trigonal Hg2 S1 Te1 [P3m1] by Stillinger-Weber (force field) → mean atomic volume 29.0 Å³/atom
rutile NiF2 [P42/mnm], +1.6% uniaxial strain along [110] by PBE+U → net magnetic moment μ 0.00 Bohr magnetons per atom
orthorhombic C3 Hf1 Ta1 W1 [Imm2] by LDA → DOS near EF (about ±0.2 eV) 0.345 states/eV per atom
alpha-Si3N4 [P31c], -1.2% biaxial strain in the (0001) plane by SevenNet-0 (machine-learned potential) → mean atomic volume 10.5 Å³/atom; vs experimental value: unstrained Si3N4 (P31c): volume = 10.49 Å³/atom (diffraction)
MgCdHgS3 [P3m1] by LDA → mean atomic volume 23.7 Å³/atom
monoclinic Mg1 O3 Zn2 [Cm] by PBE0@PBE → calculated E_gap 3.93 eV; vs experimental value: Mg1 O3 Zn2 (alloy, P63mc): band gap = 3.99 eV (film, optical transmission)
HgBr2 [P42/nmc], -3% biaxial strain in the (001) plane, other dimensions held by LDA → strain energy per atom 9.185 meV/atom, average of the two in-plane principal stresses (tension taken as positive) -1.714 GPa
orthorhombic B1 Co1 Ni1 [Fmmm] by PBE → net magnetic moment μ 0.21 Bohr magnetons per atom
orthorhombic Cr1 O3 Y1 [Pnma], biaxial ε∥ = +1%, (100) plane by MACE-MPA-0+D3(BJ) (machine-learned potential) (remark: not the ground state) → strain energy per atom 2.033 meV/atom, average of the two in-plane principal stresses (tension taken as positive) 2.859 GPa
LaYTe6 [Amm2], +2.4% biaxial strain in the (001) plane by PBE+D3(BJ) → average of the two in-plane principal stresses (tension taken as positive) 3.061 GPa
trigonal C1 Ge1 [P3m1], biaxial ε∥ = -1.5%, (0001) plane by MACE-MPA-0 (machine-learned potential) (remark: without LO-TO splitting) → highest phonon wavenumber at q = 0 (without LO–TO splitting) 704 cm-1
O1 Zn1 by r2SCAN+D3(BJ)-ATM → reciprocal of the direction-averaged inverse hole effective mass 0.569 mₑ; vs experimental value: hole mass = 0.6 m_e (wurtzite, 298 K)
monoclinic C1 Cr1 N1 Ti1 [Cm], P = 4.5 GPa by PBEsol → net magnetic moment μ 0.00 Bohr magnetons per atom
monoclinic Ge1 Si3 [Cm], biaxial ε∥ = -2%, (001) plane by HSE06@PBE → calculated E_gap 0.89 eV
cubic Ni1 Si2 [Fm3̄m] by AM05 → DOS near EF (about ±0.2 eV) 0.296 states/eV per atom, average Fermi velocity 6.508 10⁵ m/s
tetragonal Fe1 Pt3 [P4/mmm], biaxial ε∥ = +2.4%, (001) plane by MEAM (force field) → mean atomic volume 14.4 Å³/atom; vs experimental value: unstrained Fe1 Pt3 (Pm-3m): volume = 14.42 Å³/atom (diffraction)